{"formula": "MgZnO2", "sg": "P4/nmm, #129", "case": "at 4 GPa", "experiment": "MgZnO2 (alloy, P63mc): band gap = 4.5 eV (film)", "xc": "r²SCAN0", "computed direct band gap [eV]": 6.171}
{"formula": "KIrS2", "sg": "P-3m1, #164", "xc": "HSE06", "mean atomic volume [Å³/atom]": 20.3}